{"formula": "Mo2S3Te5V2", "sg": "P3m1, trigonal", "xc": "hybrid DFT (HSE06)", "magnetic moment [Bohr magnetons per atom]": 0.18}
{"formula": "rhombohedral barium bismuthate", "sg": "R-3, rhombohedral", "xc": "hybrid DFT (HSE06)", "lattice parameter along the a axis [angstrom]": 6.176, "lattice parameter c [angstrom]": 14.93, "theoretical density [g/cm^3]": 7.964, "mean distance to the closest neighbouring atom [angstrom]": 2.250, "observed": "a = 6.179, c = 15.039 Å (diffraction); BaBiO3 (orthorhombic): density = 7.88 g/cm³"}
{"formula": "1T-palladium diselenide", "case": "sheared by +1.2% between the [0001] and [1-100] axes", "xc": "AM05", "electronic density of states near the Fermi level (within about 0.2 eV) [states/eV per atom]": 0.415, "average vF [10⁵ m/s]": 5.709, "ΔE vs. the undeformed cell [meV/atom]": 0.193, "σ_shear [GPa]": 0.280}
{"formula": "Nb2O8Pb3", "sg": "R-3m, rhombohedral", "xc": "MS2", "ΔEf [eV/atom]": -1.92}
{"formula": "InO6Sr2W", "sg": "Fm-3m, cubic", "xc": "DFT (PBEsol)", "remark": "doubtful: the average over energy may be far from the value at the Fermi level itself, and can even change the other way", "electronic density of states near the Fermi level (within about 0.2 eV) [states/eV per atom]": 0.732}
{"formula": "D022 zirconium trialuminide", "xc": "PET-OMat-S (machine-learned potential)", "atomic volume [A^3/atom]": 17.6}
{"formula": "CaGd2NiO5", "sg": "Immm, orthorhombic", "xc": "PET-OMat-S (machine-learned potential)", "lowest Γ-point phonon frequency excluding acoustic modes (imaginary reported as negative) [cm⁻¹]": -165.2}
{"formula": "In3Ga4P4As3", "sg": "R3m", "case": "-3% biaxial strain in the (0001) plane", "xc": "SevenNet-l3i5 (machine-learned potential)", "atomic volume [A^3/atom]": 23.4}
{"formula": "AsCu3S4", "sg": "Pc, monoclinic", "xc": "WC", "remark": "doubtful: it includes the strain energy of another functional's geometry", "relative energy E_rel (reference: Pmn21 ordering) [meV/atom]": 41.51}
{"formula": "C2H4N2NiO4", "sg": "P21/c, monoclinic", "xc": "rVV10", "remark": "not the ground state", "G_VRH [GPa]": 9.19, "Young's modulus (Voigt–Reuss–Hill average) [GPa]": 24.31, "largest on-site spin moment [Bohr magnetons]": 1.585, "Poisson's ratio νH in the Hill approximation": 0.322}
{"formula": "As2Bi2Hf3Ta", "sg": "P3m1, trigonal", "xc": "DFT (PBEsol)", "lowest Γ-point phonon frequency excluding acoustic modes (imaginary reported as negative) [cm⁻¹]": 67.71}
{"formula": "CdMgO6Zn4", "sg": "P3, trigonal", "xc": "MACE-MPA-0 (machine-learned potential)", "G_VRH [GPa]": 33.90, "Young's modulus (Voigt–Reuss–Hill average) [GPa]": 92.60, "second-order elastic constant C11 [GPa]": 162.7, "second-order elastic constant C12 [GPa]": 96.32, "second-order elastic constant C13 [GPa]": 85.85, "second-order elastic constant C33 [GPa]": 174.1}
{"formula": "AgGeInS4", "sg": "I-4, tetragonal", "xc": "r²SCAN+D3(BJ)", "theoretical band gap [eV]": 2.00}
{"formula": "AsLa2Ni", "sg": "Pnma, orthorhombic", "xc": "SevenNet-0 (machine-learned potential)", "bulk elastic modulus [GPa]": 58}
{"formula": "chlorosilane (SiH3Cl)", "sg": "Cmc21, orthorhombic", "xc": "rev-vdW-DF2", "remark": "doubtful", "harmonic mean of the directional hole effective masses [m_0]": 1.802}
{"formula": "LaLuO8V2", "sg": "I-4m2, tetragonal", "case": "biaxially strained by -0.8% in the (100) plane", "xc": "DFT (PBEsol)", "conduction-band effective mass [m_0]": 1.14}